{"formula": "Bi2CdS4", "sg": "C2/m, #12", "case": "using the r2SCAN-rVV10 relaxed structure", "xc": "mBJ", "theoretical least direct gap [eV]": 2.12}
{"formula": "Th2Se5", "sg": "Pbcn, #60", "case": "structure from r2SCAN relaxation", "xc": "CAM-B3LYP", "theoretical least direct gap [eV]": 3.63}
{"formula": "ThOSe", "sg": "P4/nmm, #129", "xc": "HSE06", "theoretical least direct gap [eV]": 1.55, "experiment": "band gap 1.65 eV (single crystal, single-crystal optical absorption)"}
{"formula": "α-BeO", "xc": "revPBE+D3", "theoretical least direct gap [eV]": 7.83, "experiment": "band gap 10.5 eV"}
{"formula": "Li4GeS4", "sg": "Pnma", "xc": "HSE06", "theoretical least direct gap [eV]": 3.74, "experiment": "band gap 4.13 eV (orthorhombic)"}
{"formula": "BaZnOS", "sg": "Cmcm, #63", "case": "structure from r2SCAN relaxation", "xc": "an optimally tuned hybrid with spin-orbit coupling", "theoretical least direct gap [eV]": 4.45}
{"formula": "CsBiGeS4", "sg": "P21/c, #14", "case": "using the r2SCAN-rVV10 relaxed structure", "xc": "r2SCAN0", "theoretical least direct gap [eV]": 3.63}
{"formula": "KNb3O8", "sg": "Cmcm", "xc": "PBE", "theoretical least direct gap [eV]": 2.77}
{"formula": "rock-salt PbTe", "xc": "RPBE", "theoretical least direct gap [eV]": 0.97, "experiment": "smallest direct gap 0.32 eV (rocksalt, 300 K, direct)"}
{"formula": "SbSeI", "sg": "Pnma, #62", "case": "using the r2SCAN-rVV10 relaxed structure", "xc": "LAK", "theoretical least direct gap [eV]": 1.86}
{"formula": "Ba5Nb4O15", "sg": "P-3m1, #164", "case": "structure from r2SCAN relaxation", "xc": "HISS", "theoretical least direct gap [eV]": 4.83, "experiment": "smallest direct gap 3.9 eV (powder, diffuse reflectance)"}
{"formula": "B3 BeTe", "case": "structure from r2SCAN relaxation", "xc": "DD-RSH-CAM with spin-orbit coupling", "theoretical least direct gap [eV]": 4.40, "experiment": "smallest direct gap 4.1 eV (298 K)"}